Computed values

Calculations on the Bi_Sn defect in rock-salt SnSb (site fraction 1/16) with PBEsol yield a density of states within about 0.4 eV of the Fermi energy of 0.473 states/eV per atom. With PBEsol, we obtain for a neutral Cu vacancy in CuAlTe2 in P-3m1 (36-atom cell, from the pure elements) a defect formation enthalpy ΔHf of -0.39 eV. With PBE, we obtain for the (100) surface of HfO2 in Pca21 (10.4 Å film) (remark: doubtful: it includes the strain energy of another functional's geometry) a surface formation energy of 1.16 J/m^2. Measurements on bulk GaN (β, F-43m) find a band gap of 3.23 eV (300 K, direct). Calculations on the (110) face of β-GaN (9.5 Å thick film) with PBE0@PBE yield a calculated E_gap of 3.53 eV. Calculations on the H_i⁰ defect in TaTiSi4 in No. 38 (periodic cell with 30 atoms) with PBEsol yield a density of states within about 0.4 eV of the Fermi energy of 0.425 states/eV per atom. With r2SCAN, we obtain for the Br_P defect in Nb2CP MAX phase (site fraction 1/8) a ΔE_sub of 2.14 eV. With vdW-DF-C09, we obtain for the V_Te⁰ defect (next to 3 Ge and 3 Sc) in Ge2Sc2Te5 in No. 164 (relative to the pure elements, supercell of 36 atoms) (remark: doubtful: it includes the strain energy of another functional's geometry) a defect formation enthalpy ΔHf of 2.73 eV. Calculations on the (100) face of HgCd2Mg2TeSe4 in No. 5 (4.8 Å thick film) with PBEsol yield an EA of 4.38 eV. With r²SCAN+rVV10, we obtain for the (001) face of WCoP in No. 62 (10.1 Å thick film) a density of states within about 0.2 eV of the Fermi energy of 0.586 states/eV per atom. When Pd (fcc, Fm-3m) is measured, the mean surface energy is 2.1 J/m². Calculations on the (111) surface of Pd in Fm-3m (9.1 Å film) with revPBE (remark: doubtful: it includes the strain energy of another functional's geometry) yield a surface formation energy of 1.14 J/m^2. Calculations on the (100) face of ε-SnCu3 in No. 59 (8.4 Å thick film) with LDA yield a surface formation energy of 1.19 J/m^2. With SevenNet-l3i5 (machine-learned potential), we obtain for AuBiO3 in No. 40 a Voigt–Reuss–Hill shear modulus of 26.69 GPa and a Young's modulus (Voigt–Reuss–Hill average) of 69.77 GPa. Calculations on Hf2BaCaO6 in No. 38 with r2SCAN yield a formation energy from the elements of -3.69 eV atom⁻¹. Calculations on a sheet of ZrSe3 in No. 11 (2-layer slab) with PBE+D3(BJ) yield an electron work function of 5.14 eV. With PET-OMAD-S+D3(BJ) (machine-learned potential), we obtain for NaHS in No. 11 a mean atomic volume of 15.5 Å³/atom. With PET-OMat-S (machine-learned potential), we obtain for PbCoIrCr in No. 216 a formation energy from the elements of 0.37 eV atom⁻¹. With PBEsol, we obtain for the (110) surface of Y2ScInN4 in P4mm (7.1 Å film) an ionisation energy of 3.55 eV. With PBEsol, we obtain for YScInN3 in Imm2 (remark: without LO-TO splitting) a highest Γ-point phonon frequency of 532 cm-1. Calculations on the (11-20) face of Al2Ga3As5 in No. 160 (6.0 Å thick film) with r2SCAN (remark: doubtful: it includes the strain energy of another functional's geometry) yield a surface formation energy of 0.82 J/m^2. Calculations on BaGeO3 in No. 194 with PBEsol yield a calculated E_gap of 3.58 eV. With PBE, we obtain for the (110) face of γ-AlTi in No. 123 (17.9 Å thick film) an electron work function of 4.03 eV. Calculations on Sb4Sn3Ge5 in P2 with PBEsol yield a formation energy from the elements of 0.13 eV atom⁻¹. With PBE, we obtain for the Ag_Cu defect in OsCuO3 in No. 167 (site fraction 1/8) a lattice parameter a of 5.197 angstrom, a length of lattice vector c of 13.69 angstrom, a ⟨d⟩ from the doped site to its 3 NNs of 2.169 angstrom and a lattice volume change on a per-atom basis of 1.144 %. Calculations on the (110) surface of γ-CuBr in F-43m (4.0 Å film) with PBE yield an ionisation energy of 4.69 eV. Calculations on the (100) face of HfLi2O3 in No. 12 (9.3 Å thick film) with rVV10 (remark: doubtful: it includes the strain energy of another functional's geometry) yield a surface formation energy of 0.81 J/m^2. With PBE, we obtain for the In_P⁰ defect in In2PAs in No. 115 (relative to the pure elements, supercell of 32 atoms) a defect formation enthalpy ΔHf of 2.17 eV. Calculations on a sheet of Hf3Se5S with revPBE (remark: doubtful: it includes the strain energy of another functional's geometry) yield an enthalpy of mixing from the two-dimensional end members HfSe2 and HfS2 of the same structure type of 0.048 meV atom⁻¹. Measurements on bulk Al2O3 (R-3c) find a band gap of 8.8 eV. With PW91, we obtain for the (0001) face of alpha-Al2O3 (10.8 Å thick film) a calculated Eg (direct) of 4.862 eV. Calculations on SnPb3S4 in Pm-3m with r2SCAN yield a ρ of 6.880 g/cm³, a nearest-neighbor distance averaged over all atoms of 2.970 angstrom, a lattice parameter a of 5.941 angstrom, a mean Pb–neighbor distance (6 nearest neighbors) of 2.970 angstrom and a mean Sn–neighbor distance (6 nearest neighbors) of 2.970 angstrom. Calculations on the B_C defect (site 2 of 4) in Ta2ZrC3 in No. 164 (site fraction 1/18) with PET-OMat-S (machine-learned potential) yield a ΔE_sub of 0.53 eV. With HSE06@PBE, we obtain for GeSiC2 in No. 160 a calculated E_gap of 2.27 eV. Calculations on the Cd_Cu defect in Al4ZnCu in No. 97 (site fraction 1/4) with PBEsol (remark: doubtful: it includes the strain energy of another functional's geometry) yield a ΔE_sub of 1.41 eV.